crystal, symmetry, case, method, volume [Å3/atom], experiment
Ga5P3As2, No. 160, uniaxially strained by -1% along [0001], GFN1-xTB (tight binding), 22.9, -
CoCu, R-3m, -, DFT (PBE), 11.5, -
GaAlIn3Y3N8, No. 8, -, DFT-LDA, 12.1, -
SnAg2BaSe4, No. 23, uniaxially strained by -1.5% along [001], DFT (PBE), 29.3, "unstrained SnAg2BaSe4 (I222): volume = 27.81 Å³/atom (298 K, diffraction)"
BaGeF2I2, No. 166, -, rev-vdW-DF2, 28.1, -
WSTe, No. 187, -, PBE+D3(BJ), 20.5, -
IrTaSi2, No. 31, -1.5% (001) biaxial strain, PET-OMat-S (machine-learned potential), 14.3, -
PtNa2, No. 194, -, optB88-vdW, 21.3, -
SnNbS4, No. 10, at 1 gigapascals, PBE+D3(BJ), 20.5, -
Cu3InO2, No. 166, -, DFT (PBEsol), 15.4, -
Ge5SiN8, I-4, +0.5% biaxial strain in the (001) plane, DFT (PBEsol), 11.2, -
Ga6Se7, P21/m, at 4 GPa, DFT-LDA, 19.4, -